First-principles data

Compound, Space group, Functional, Result
orthorhombic BiSbSe3, Pnma, "a Pourbaix diagram (r²SCAN+D4, with tabulated energies of ions and oxides)", "maximum fraction of atoms other than O and H dissolved or released as gas at pH 7 between −0.7 and 0.7 V 80 %; PBR based on oxygen-containing solid products at the largest decomposition driving force (pH 7, −0.7 to 0.7 V) 0.0; maximum aqueous decomposition free energy ΔG_pbx between −0.7 and 0.7 V at pH 7 1.01 eV atom⁻¹"
alpha-O8P2Sr3, R-3m, hybrid DFT (HSE06), net magnetization 0.00 μ_B/atom
tetragonal Fe2H6Ru, I4/mmm, DFT (r2SCAN), formation energy from the elements 0.16 eV atom⁻¹
tetragonal Al3Ce2La2O10, I4/mmm, DFT-PBE, atomic volume 11.7 Å³/atom
trigonal Cu5Li2S5, P3m1, DFT (r2SCAN), max. atomic moment 0.13 Bohr magnetons; net magnetization 0.03 T; magnitude of the spin polarisation of the Fermi-level density of states 19 %
trigonal CGe2V6, P-3m1, DFT (r2SCAN), atomic volume 12.7 Å³/atom
monoclinic Ag5Fe3Ga2S10, Pm, r²SCAN+rVV10, theoretical E_gap 0.83 eV
tetragonal BaP2Pd2, I4/mmm, DFT (r2SCAN), formation energy from the elements -0.82 eV atom⁻¹